Computed values

r2SCAN+U predicts that VClF₂ (P4₂/mnm, #136) has an E_f of -2.6 eV/atom.

PBEsol+DMFT at 600 K gives VRhO₄H (P2/m, #10) (double counting: following, kelvin: 600) a magnetic-ion contribution to the states at the poorer edge of the DMFT gap (0 if there is no gap or a wide band sets it) of 0.0 %.

PBE, from the elastic constants predicts that LuIrIn5 (P4/mmm) has a polycrystalline longitudinal sound velocity of 3.41 km/s, a polycrystalline transverse sound velocity of 1.74 km/s and an elastic Debye temperature of 203 K.

HSE06 hybrid DFT gives CdCaF₄ (P4/mmm, #123) a calculated E_g^dir of 6.60 eV.

r2SCAN+rVV10 gives BaSO₃ (P2₁/m, #11) a calculated VBM–CBM gap of 4.8 eV.

DFT (PBE) gives Mn₂Re (P6₃/mmc, #194) a density ρ of 13.72 g cm⁻³, a cohesive energy (E_coh) of 5.34 eV/atom and a N(E_F) of 0.57 per eV per atom.

r2SCAN meta-GGA predicts that HfLi₈O₆ (R3̄, #148) has an average volume per atom of 9 Å3/atom.

r2SCAN meta-GGA predicts that tetragonal FeSi₂ has a G of 140 GPa and a Young's modulus (Y) of 340 GPa. Experiment gives FeSi2 (Cmce) a Young's modulus of 205 GPa.

r2SCAN meta-GGA predicts that AlFeSc₂Si (C2/m, #12) has an E_f of -0.5 eV/atom.

r2SCAN meta-GGA gives Pt₂GdB (P6₂22, #180) a density ρ of 14.01 g cm⁻³, an energy relative to competing phases of -65 meV per atom, a cohesive energy (E_coh) of 6.44 eV/atom and a N(E_F) of 0.14 per eV per atom.

r2SCAN meta-GGA predicts that NiNa₃O₃ (Cc, #9) has a calculated E_g^dir of 1.29 eV.

r2SCAN meta-GGA predicts that SnPtFe₂ (I4/mmm, #139) has a largest atom-resolved magnetic moment of 2.98 μ_B, a saturation magnetisation μ_0M_s of 0.00 T, a Fermi-level spin polarization magnitude of 0.0 % and an energetic preference for ferromagnetism over the lowest-lying alternative ordering of -55 meV per magnetic atom.

HSE06 hybrid DFT gives Mg₄BaSiAs₂ (P6₃/mmc, #194) a calculated VBM–CBM gap of 1.1 eV.

DFT (PBE) gives Zn₂CuNiLa₂ (Pmc2₁, #26) an E_f of -0.3 eV/atom.

r2SCAN+rVV10 gives Mn2FeCo3Si2 (P-4m2) a net magnetization of 1.1 μB/atom.

HSE06 hybrid DFT gives ThO₂ (P4/nmm, #129) an average volume per atom of 14 Å3/atom. As measured, ThO2 (Fm-3m) has a volume of 14.63 Å³/atom (diffraction).

G0W0@r2SCAN gives Re₂CaO₈ (I4̄, #82) (start: r²SCAN) a minimum direct G0W0 band gap (r2SCAN starting point) of 6.20 eV and a smallest vertical gap minus band gap by single-shot GW on r2SCAN orbitals of 0.00 eV.

r2SCAN meta-GGA gives KRe4As2 (Cmmm) a net magnetization of 0.0 μB/atom.

HSE06 hybrid DFT predicts that MgGeO₃ ilmenite has a calculated VBM–CBM gap of 5.9 eV. When MgGeO3 (Pbca) is measured, the optical gap is 5.68 eV (polycrystal, 295 K, diffuse reflectance).

r2SCAN+rVV10 predicts that Zn₃PtNiGd (R3m, #160) has a density ρ of 11.21 g cm⁻³, a cohesive energy (E_coh) of 3.94 eV/atom and a N(E_F) of 0.597 per eV per atom.

HSE06 hybrid DFT gives AlPO4 (Cmcm) a calculated E_g^dir of 7.42 eV.

DFT (PBE) predicts that Cu₄Os₃Ti₅ (P4/mmm, #123) has an average volume per atom of 14 Å3/atom.

r2SCAN+U predicts that Mo₂MnO₇ (R3̄, #148) has an E_f of -2.0 eV/atom.

HSE06+D3 predicts that B3SeS4 (P1) has a net magnetization of 0.0 μB/atom.